First-principles data

According to DFT (PBEsol), Ni3Cu4 (I4/mmm, #139) (at p = 16 GPa) has a lattice parameter a of 2.430 Å, a unit-cell edge length c of 24.05 Å, a density ρ of 10.07 g/cm^3, an average distance from each atom to its closest neighbor of 2.411 Å, a shortest Cu nearest-neighbour distance of 2.422 Å and a first-shell Cu bond distance (max.) of 2.459 Å.
According to MACE-MPA-0 (machine-learned potential), IrNi3Si8 (Cmmm, #65) (remark: without LO-TO splitting) has a highest Γ-point phonon frequency of 355 cm^-1.
At the HSE06 hybrid DFT level, a sheet of VOBrI shows a total magnetic moment per atom of 0.25 μB per atom.
At the r2SCAN meta-GGA level, wolframite-type nickel tungstate ((001)-layered antiferromagnetic order) shows a highest spin moment of any atom of 1.657 μ_B and a total energy minus that of the run with ferromagnetic starting moments of -5.32 meV per Ni atom. When NiWO4 (P2/c) is measured, the ordered moment is 2.25 μB (for Ni, by neutron diffraction, on a single crystal).
At the r2SCAN meta-GGA level, Ta3Nb5N8 (P3m1, #156) (-2.4% biaxial strain in (0001), no Poisson relaxation) shows an average DOS within approximately ±0.4 eV of the Fermi level of 0.071 states/eV per atom, a strain energy of 35.57 meV atom⁻¹ and an average in-plane stress (σxx + σyy)/2 (tensile > 0) of -22.68 GPa.
At the DFT (PBEsol) level, Cd2CuGeO4 (Cm, #8) shows an average DOS within approximately ±0.2 eV of the Fermi level of 0.316 states/eV per atom.
At the PET-OMAD-S+D3(BJ) (machine-learned potential) level, LiAlCl2Br2 (Cm) shows a Hill-averaged shear modulus GH of 14.60 GPa and a modulus of elasticity (Hill average) of 36.21 GPa.
At the DFT (PBE) level, 2H-copper indium oxide (P6_3/mmc, #194) shows a lowest q = 0 optical phonon frequency ν_opt (minus sign if imaginary) of 37.02 cm^-1.
According to DFT (PBE), NbFeB (P-62m, #189) has a volume of 11.0 Å3/atom. Experiment gives NbFeB (P-62m) a volume of 11.22 Å³/atom (diffraction).
According to DFT (PBE), Rb2NbPAs (Immm) (on the lattice of Rb2VPAs) has a total density of states (TDOS) at EF of 1.765 states/eV per atom.
At the WC level, InGa3N2As2 (Pm, #6) shows an average DOS within approximately ±0.2 eV of the Fermi level of 0.112 states/eV per atom.
According to DFT (PBE), Zn4S3Se (Cmmm) (remark: doubtful) has an average DOS within approximately ±0.2 eV of the Fermi level of 0.162 states/eV per atom.
According to DFT (PBE), FeB-type titanium monosilicide (Pnma, #62) (+1.2% (100) biaxial strain) has a first-shell Si bond distance (max.) of 2.770 Å and an out-of-plane strain normal to (100) of -1.007 %.
According to PET-OMat-S (machine-learned potential), CaZnO2 (P3m1, #156) (-1% (0001) biaxial strain) has a strain energy of 1.922 meV atom⁻¹ and an average in-plane stress (σxx + σyy)/2 (tensile > 0) of -2.633 GPa.
At the DFT (PBEsol) level, TiSiC2 (P3m1, #156) (uniaxial [0001] strain of -1%) shows a strain energy of 0.414 meV atom⁻¹ and a σ (uniaxial, tension positive) of -1.077 GPa.
At the DFT (PBE) level, PtPd2NiGe4 (Pm, #6) (uniaxial [100] strain of -0.5%) shows an average DOS within approximately ±0.2 eV of the Fermi level of 0.326 states/eV per atom, a strain energy of 0.125 meV atom⁻¹ and a σ (uniaxial, tension positive) of -0.570 GPa.
According to DFT (PBE), Pb2HfZrO6 (R3m) (-1.2% biaxial strain in the (11-20) plane) has a lattice parameter a of 5.867 Å, a unit-cell edge length c of 14.55 Å, a density ρ of 8.868 g/cm^3, an average distance from each atom to its closest neighbor of 2.120 Å, a shortest Zr nearest-neighbour distance of 2.038 Å and a first-shell Zr bond distance (max.) of 2.194 Å.
At the MACE-MPA-0 (machine-learned potential) level, CdHfO3 (C2/m) shows a formation enthalpy of -2.63 eV/atom.
At the AM05 level, iron monosilicide (FeSi) (Fm-3m, #225) (remark: not the ground state) shows an average DOS within approximately ±0.2 eV of the Fermi level of 1.413 states/eV per atom, an average vF of 2.469 10⁵ m/s, a near-EF spin polarization of -57.62 % and a highest spin moment of any atom of 1.132 μ_B.
At the DFT (PBEsol) level, BaMoSb2 (I4/mmm, #139) shows a calculated band gap of 0.00 eV.
At the DFT-LDA level, NaYAsBr (R3m, #160) (+2% (0001) biaxial strain) shows a lowest q = 0 optical phonon frequency ν_opt (minus sign if imaginary) of 72.47 cm^-1 and a relative permittivity εr (electronic contribution, averaged over directions) of 6.779.
According to DFT (PBEsol), CoFe (Pm-3m, #221) (uniaxial [111] strain of +2%) (remark: doubtful) has an average vF of 3.341 10⁵ m/s.
At the DFT (PBEsol) level, Ni7AuIn4 (P-6m2, #187) (at p = 12 GPa) shows a calculated band gap of 0.00 eV.
At the DFT (PBEsol) level, Ga4InN5 (R-3m, #166) (-0.5% (0001) biaxial strain) (remark: doubtful: the k-points may have missed a band edge, or a crossing of bands) shows a calculated band gap of 0.53 eV. In the lab, Ga4InN5 (alloy, P63mc) shows a band gap of 2.58 eV (film, 51 nm, band-edge photoluminescence peak).
At the DFT (PBE) level, Ge5SiN8 (F-43m) (-3% biaxial strain in the (001) plane, other dimensions held) shows an average distance from each atom to its closest neighbor of 1.856 Å, a shortest Ge nearest-neighbour distance of 1.853 Å and a first-shell Ge bond distance (max.) of 2.021 Å.
At the MACE-MPA-0 (machine-learned potential) level, MnVO4 (Cmcm, #63) (uniaxial [100] strain of +1.5%) (remark: doubtful: it relaxed to a cell whose proportions differ from the given one's by over 8%) shows a strain energy of 1.186 meV atom⁻¹ and a σ (uniaxial, tension positive) of 2.010 GPa.
At the HSE06 hybrid DFT level, BiAlO3 (R3m, #160) shows a calculated smallest direct gap of 4.162 eV.
According to PET-MAD-S 1.6+D3(BJ) (machine-learned potential), GeSiO4 (P321, #150) (uniaxial [0001] strain of -1%) has a volume of 16.3 Å3/atom.
According to optB88-vdW, HfTa2Ge6 (C222, #21) (-2% (100) biaxial strain) has an average DOS within approximately ±0.2 eV of the Fermi level of 0.260 states/eV per atom.
At the r2SCAN meta-GGA level, Bi2RuFeO6 (R3, #146) shows a near-EF spin polarization of 1.57 % and a highest spin moment of any atom of 3.925 μ_B.
At the r2SCAN meta-GGA level, Ta2Se5 (Cmmm) shows a formation enthalpy of -0.48 eV/atom.
At the DFT (PBE) level, GeSi2O6 (C2) shows a lattice parameter a of 8.808 Å, a cell length b of 5.005 Å, a unit-cell edge length c of 5.576 Å, a density ρ of 3.038 g/cm^3, an average distance from each atom to its closest neighbor of 1.645 Å and an interaxial angle β in the conventional cell of 90.68 degrees.